Simulation summary

Calculations on SnCs₂I₄ (Cmce) with r²SCAN+rVV10 yield a mean atomic volume of 51 Å³/atom. With r²SCAN+rVV10, we obtain for Zr₂Te₃I (P2/m) a mean atomic volume of 31 Å³/atom. With r2SCAN meta-GGA, we obtain for Tl₄Pd₃NaCs₂ (R3m) a mean atomic volume of 32 Å³/atom. Calculations on NaBiAl2O6 (R3) with r2SCAN meta-GGA yield a mean atomic volume of 11 Å³/atom. Calculations on layered MoLiO₂ (R3̄m) with r2SCAN meta-GGA yield a mean atomic volume of 9 Å³/atom. With r2SCAN meta-GGA, we obtain for β-LiAl (Fd-3m) a mean atomic volume of 16 Å³/atom. Calculations on AcTeBr (P4/nmm) with r²SCAN+D4 yield a mean atomic volume of 33 Å³/atom. Calculations on Fe₂KS₄ (I4/m) with r²SCAN+rVV10 yield a mean atomic volume of 23 Å³/atom. With r2SCAN meta-GGA, we obtain for Na2CuPO4 (Pc) a mean atomic volume of 13 Å³/atom. With r2SCAN meta-GGA, we obtain for TaIrTe (F4̄3m) a mean atomic volume of 21 Å³/atom. With DFT (PBE), we obtain for BiRbCs₂F₆ (Fm3̄m) a mean atomic volume of 25 Å³/atom. In the lab, it shows a volume of 22.96 Å³/atom (diffraction). Calculations on NiEu₂LiN₂ (Pmmm) with r2SCAN meta-GGA yield a mean atomic volume of 16 Å³/atom.